{"compound": "trigonal La3TiAl2O9", "space_group": "P-3m1, trigonal", "system": "+3% isotropic strain within the (11-20) plane", "method": "PBEsol", "net spin moment [μ_B/atom]": 0.06}
{"compound": "tetrataenite (NiFe)", "method": "LDA", "remark": "not the ground state", "net spin moment [μ_B/atom]": 0.00, "experiment": "Fe0.5Ni0.5 (alloy, Fm-3m): saturation moment per atom 1.65 μB (magnetisation)"}
{"compound": "rhombohedral Fe2RhMn3Ni2", "space_group": "R3m, rhombohedral", "method": "PBEsol", "remark": "doubtful", "net spin moment [μ_B/atom]": 0.36}
{"compound": "monoclinic Gd2Mo2O7", "space_group": "C2/m, monoclinic", "method": "r2SCAN", "net spin moment [μ_B/atom]": 1.27, "experiment": "Gd2Mo2O7 (cubic pyrochlore, Fd-3m): saturation moment per atom 1.436 μB (powder, 2.5 K, magnetisation)"}
{"compound": "tetragonal FePt2Zn", "space_group": "P4/mmm, tetragonal", "system": "-1.2% isotropic strain within the (001) plane", "method": "PBEsol", "net spin moment [μ_B/atom]": 0.85}
{"compound": "cubic UAuCu4", "space_group": "F-43m, cubic", "system": "uniaxial ε_[001] = +2.4%, ε_⊥ = 0", "method": "LDA", "remark": "not the ground state", "net spin moment [μ_B/atom]": 0.21}
{"compound": "trigonal Sr3MgFe2O9", "space_group": "P-3m1, trigonal", "system": "-4.5% isotropic strain within the (0001) plane", "method": "PBEsol+SOC", "net spin moment [μ_B/atom]": 0.00}
{"compound": "high-temperature V3O5", "space_group": "C2/c, monoclinic", "system": "external pressure of 7.5 GPa", "method": "r2SCAN", "net spin moment [μ_B/atom]": 0.62}
{"compound": "monoclinic FeOCl", "space_group": "P2/c, monoclinic", "method": "B1WC", "net spin moment [μ_B/atom]": 0.00}
{"compound": "trigonal CoBi2O6", "space_group": "P-31m, trigonal", "method": "optPBE-vdW", "net spin moment [μ_B/atom]": 0.35}
{"compound": "CrOs3Al2", "space_group": "Cmmm", "method": "LDA", "net spin moment [μ_B/atom]": 0.00}
{"compound": "tetragonal URh2Ge2", "space_group": "I4/mmm, tetragonal", "method": "PBEsol", "net spin moment [μ_B/atom]": 0.00}
{"compound": "tetragonal MgPt2Ni", "space_group": "P4/mmm, tetragonal", "system": "magnetic moments reversed on every other (001) plane", "method": "PBEsol", "remark": "doubtful", "net spin moment [μ_B/atom]": 0.19}
{"compound": "Rh4NiCu", "space_group": "P3m1", "system": "-1.6% uniaxial strain along [0001]", "method": "r2SCAN", "net spin moment [μ_B/atom]": 0.66}
{"compound": "Na2CuF4", "space_group": "P21/c", "system": "-1.2% biaxial strain in the (010) plane", "method": "vdW-DF", "net spin moment [μ_B/atom]": 0.14}
{"compound": "orthorhombic MnB4", "space_group": "Pnnm, orthorhombic", "method": "r2SCAN", "net spin moment [μ_B/atom]": 0.14}
{"compound": "orthorhombic Y2Ir2Co", "space_group": "Immm, orthorhombic", "system": "external pressure of 15 GPa", "method": "BLYP", "net spin moment [μ_B/atom]": 0.17}
{"compound": "monoclinic Co3CuAl2", "space_group": "Cm, monoclinic", "method": "PBEsol", "net spin moment [μ_B/atom]": 0.46}
{"compound": "trigonal Cr2AsTe6", "space_group": "P-31m, trigonal", "system": "constrained to the Cr2SbTe6 lattice", "method": "r2SCAN+rVV10", "net spin moment [μ_B/atom]": 0.48}
{"compound": "NiS2F2", "space_group": "C2/m", "method": "OFR2", "net spin moment [μ_B/atom]": 0.36}
{"compound": "Pd9Ni2Se", "space_group": "P4/mmm", "method": "PBEsol", "remark": "doubtful", "net spin moment [μ_B/atom]": 0.28}
{"compound": "orthorhombic Sr3LaRuZnO8", "space_group": "Amm2, orthorhombic", "system": "+1.6% isotropic strain within the (100) plane", "method": "TM", "net spin moment [μ_B/atom]": 0.21}
{"compound": "tetragonal CaCu2VS4", "space_group": "I-42m, tetragonal", "system": "external pressure of 3 GPa", "method": "PBEsol", "net spin moment [μ_B/atom]": 0.12}
{"compound": "tetragonal MnPd", "space_group": "P4/mmm, tetragonal", "system": "under biaxial strain of +3% in the (001) plane, other dimensions fixed", "method": "PBEsol", "remark": "not the ground state", "net spin moment [μ_B/atom]": 2.23}
{"compound": "cubic FeCo2Ga", "space_group": "Fm-3m, cubic", "system": "external pressure of 3 GPa", "method": "r2SCAN", "net spin moment [μ_B/atom]": 1.28, "experiment": "FeCo2Ga (Fm-3m) at ambient pressure: saturation moment per atom 1.26 μB"}
{"compound": "TiVSn2S8", "space_group": "P-3m1", "system": "-3.6% biaxial strain in the (0001) plane", "method": "r2SCAN+D3(BJ)", "net spin moment [μ_B/atom]": 0.08}
{"compound": "monoclinic HfVS4", "space_group": "C2/m, monoclinic", "method": "r2SCAN+D3(BJ)+SOC", "net spin moment [μ_B/atom]": 0.17}
{"compound": "CrFePt6", "space_group": "P4/mmm", "system": "+1.6% biaxial strain in the (110) plane, other dimensions held", "method": "r2SCAN", "net spin moment [μ_B/atom]": 1.03}
{"compound": "tetragonal Fe2Ni9Pb", "space_group": "P4/mmm, tetragonal", "method": "WC", "net spin moment [μ_B/atom]": 0.86}
{"compound": "tetragonal FeNi9Zn2", "space_group": "P4/mmm, tetragonal", "system": "external pressure of 7.5 GPa", "method": "r2SCAN", "net spin moment [μ_B/atom]": 0.64}
{"compound": "trigonal Cs2LiCrH6", "space_group": "P-3m1, trigonal", "system": "constrained to the Rb2LiCrH6 lattice", "method": "HSE06", "net spin moment [μ_B/atom]": 0.30}
{"compound": "orthorhombic Sr3Mn2O5", "space_group": "Immm, orthorhombic", "method": "HSE06", "net spin moment [μ_B/atom]": 0.73}